Calculated properties

AlBaCuSi2 [No. 119] / PBEsol / average volume per atom 19.2 A^3/atom
Ti2W3N5 [P-6m2] / PBEsol / average volume per atom 9.8 A^3/atom
K2SnHfTe3Se [Pm] / mBEEF / average volume per atom 33.1 A^3/atom
Mg2TiZn6 [No. 191] / SevenNet-l3i5 (machine-learned potential) / average volume per atom 16.3 A^3/atom
As4Te3 [No. 166] / HSEsol / average volume per atom 24.9 A^3/atom
AsGa7Sb6 [No. 160] / r2SCAN / average volume per atom 28.0 A^3/atom
1T-PdSe2 [P-3m1], at 2 GPa / vdW-DF-C09 / average volume per atom 19.4 A^3/atom [lab value: PdSe2 (Pbca) at ambient pressure: volume 21.20 Å³/atom (diffraction)]
SrGaAlTeSe3 [Aem2] / PBEsol / average volume per atom 27.5 A^3/atom